Benchmark for NaNbO3 (Pm-3m)

Band gap: expt.: 3.29 eV (cubic perovskite) | calculated: DFT (PBE) 1.64 eV; HSE06 hybrid DFT 2.97 eV; PW91 1.65 eV; DFT (PBEsol) 1.62 eV; MN12-SX 3.32 eV; evGW0@r2SCAN 3.07 eV; r2SCAN meta-GGA 2.08 eV; GW (G0W0 from PBE) 2.64 eV; GW (G0W0 from LDA) 2.79 eV; PBEsol+U 1.63 eV; GW (G0W0 from HSE06) 3.23 eV; LAK 2.25 eV; mBJ 2.53 eV; DFT-LDA 1.63 eV
Lattice constant a: expt.: 3.9 Å (E2_1 (perovskite type), listed as cubic, diffraction) | calculated: r2SCAN meta-GGA 3.946 Å; DFT (PBE) 3.974 Å; DFT-LDA 3.915 Å; HSE06 hybrid DFT 3.93 Å; DFT (PBEsol) 3.942 Å
Volume: expt.: 12.24 Å³/atom (diffraction) | calculated: WC 12.21 Å³/atom; DFT-LDA 12 Å³/atom; vdW-DF-C09 12.35 Å³/atom; r2SCAN meta-GGA 12.3 Å³/atom; DFT (PBEsol) 12.25 Å³/atom; PBEsol+U 12.24 Å³/atom; AFQMC 12.2 Å³/atom; PET-OMat-S (machine-learned potential) 12.87 Å³/atom; HSE06 hybrid DFT 12.14 Å³/atom; PW91 12.56 Å³/atom; DFT (PBE) 12.55 Å³/atom; r2SCAN+D3(BJ) 12.22 Å³/atom; SCAN0 11.99 Å³/atom; PBE+D3(BJ)-ATM 12.41 Å³/atom